Calculated properties

formula  symmetry  case  method  remark  result  lab value
trilithium bismuthide  -  (0001)-cut slab, thickness of about 8 Å, with substitution of the outermost Li by Na  PBE  -  average nearest-neighbour interatomic distance 2.864 Å; geometric thickness (center to center of the outermost atoms) 7.474 Å; first-neighbor distance from a substitutional site to the film's host atoms 2.993 Å  -
rock-salt HfN  Fm-3m  -  r2SCAN+D3(BJ)-ATM  -  ΔHf -1.93 eV per atom  formation enthalpy -88.24 kcal/mol (cubic)
ordered Sn0.5Ge0.5Te (010)  #8  8.6 Å thick layer  revPBE  -  electron affinity χ 3.77 eV  -
ordered Ta0.8Nb0.2C  #166  Hf_{Ta} defect (site 2 of 2), doped with 8.33% hafnium  LDA  -  density of states within about 0.4 eV of the Fermi energy 0.310 states/eV per atom  -
platinous sulfide  -  (101)-cut slab, thickness of about 9 Å, with substitution of the outermost S by Te  optB88-vdW  -  vacuum work function 4.96 eV  -
zirconium(IV) oxide  #137  -  r2SCAN+D3(BJ)  -  volume 11.2 Å3/atom  volume 11.13 Å³/atom (diffraction)
BN  Fmm2  sheet, 3 layers  optB88-vdW  -  cleavage energy 0.46 J m⁻²  -
tetragonal tungsten silicide  #139  As_{Si} defect, 1-in-18 replacement  r2SCAN  -  density of states within about 0.4 eV of the Fermi energy 0.134 states/eV per atom  -
MoRe3S4Te4  R3m  -  PBEsol  doubtful  density of states within about 0.4 eV of the Fermi energy 0.251 states/eV per atom  -
Al3PAs2  #119  neutral P_{Al} defect (next to 4 As), supercell of 30 atoms  PBEsol  -  theoretical largest eigenvalue gap in the neighborhood of the Fermi level 0.998 eV; theoretical gap between the highest occupied and lowest unoccupied levels 0.111 eV  -
Pb2STe  R-3m  -  HSEsol  -  theoretical VBM–CBM gap 0.93 eV  -
NiZrSi2 (100)  #31  3.9 Å thick layer  PBE  -  surface energy γ 1.46 J m⁻²  -
gray arsenic  #166  -  HSEsol  -  theoretical VBM–CBM gap 0.00 eV  As (Cmce): band gap 0.29 eV (quoted from a scanning tunnelling study)
zinc-blende Si0.5Ge0.5  -  As_{Ge} defect, 1-in-16 replacement  PBEsol  doubtful  net spin magnetization integrated over the cell 0.001 μB; largest local spin magnetic moment μ_spin 0.000 μB  -
Ga10InAlTe10Se2  -  nanosheet  PBE  -  mixing enthalpy ΔH_mix with respect to InGa5Te5Se and AlGa5Te5Se in the same 2D structure 0.009 meV/atom  -
titanium(IV) oxide  #180  -  r2SCAN0  -  theoretical largest eigenvalue gap in the neighborhood of the Fermi level 6.200 eV; theoretical gap between the highest occupied and lowest unoccupied levels 6.200 eV  TiO2 (anatase, I41/amd): band gap 3.2 eV (bulk)